Calculated properties

ScBiS2 (space group C2/c), uniaxial [010] strain of -2.4% by rMS-RPBEl → calculated energy band gap 0.00 eV
RbIF (space group I4/mmm) by DSH → calculated energy band gap 4.25 eV
CdHg2TeSSe (space group P21) by HSE12 → calculated energy band gap 0.99 eV
In2AlNAs2 (space group P3m1) by DFT (PBEsol) → calculated energy band gap 0.00 eV
Ru2CoAl4 (space group R-3m), uniaxial [11-20] strain of +2% by r2SCAN meta-GGA → calculated energy band gap 0.00 eV
BeCu2Br2Cl2 (space group Fmm2) by HSE06 hybrid DFT → calculated energy band gap 3.80 eV
Na2AlI3 (space group Immm) by DD-r2SCANH → calculated energy band gap 2.99 eV
Al2TeSe4 (space group I4/m), uniaxial [110] strain of -2% by DD-RSH-CAM → calculated energy band gap 2.33 eV
CdMg3O4 (space group Cmmm) by BEEF-vdW → calculated energy band gap 2.34 eV
Hf2As3S (space group P4mm) by HSE06 hybrid DFT → calculated energy band gap 0.00 eV
skippenite (Bi2Se2Te) (space group R-3m) by mBJ → calculated energy band gap 1.12 eV; vs expt.: Bi2Se2Te (alloy, R-3m): band gap 0.25 eV (ARPES at 10-80 K)
Ca2SnO4 (space group Pbam) by DFT (PBEsol) → calculated energy band gap 2.88 eV; vs expt.: band gap 5.05 eV
GaSc4InN6 (space group P3m1) by DD-r2SCANH → calculated energy band gap 1.54 eV
In2AlBN4 (space group Amm2) by DFT-LDA → calculated energy band gap 0.78 eV
FeNiP (space group P-62m), +5.4% shear strain between [11-20] and [0001] by MS0 → calculated energy band gap 0.00 eV
niobium arsenide (space group I41md) by BLYP → calculated energy band gap 0.00 eV; vs expt.: band gap 0 eV (metallic, no gap)
Sb2PS2 (space group C2/m) by HSE06+D3(BJ) → calculated energy band gap 0.42 eV
bromargyrite (silver bromide) by DSH → calculated energy band gap 2.92 eV; vs expt.: band gap 2.71 eV
ordered K0.5Na0.5BaBr3 (space group R3), -1.5% biaxial strain parallel to (0001) by rev-vdW-DF2 → calculated energy band gap 4.35 eV
BaCdGa (space group P63/mmc) by HSE06 hybrid DFT → calculated energy band gap 0.00 eV
ZnZr (space group P-3m1) by HSE06 hybrid DFT → calculated energy band gap 0.00 eV
Hg3Zn3SeTe5 (space group P3m1), under 1.5 GPa pressure by DFT (PBEsol) → calculated energy band gap 0.00 eV
RbK2LaCl6 (space group R3), uniaxial [0001] strain of +1.5% by DFT (PBEsol) → calculated energy band gap 4.85 eV
Rb2NaScCl6 (space group Fm-3m), lattice fixed to that of Rb2NaAlCl6 by HSE06 hybrid DFT → calculated energy band gap 5.61 eV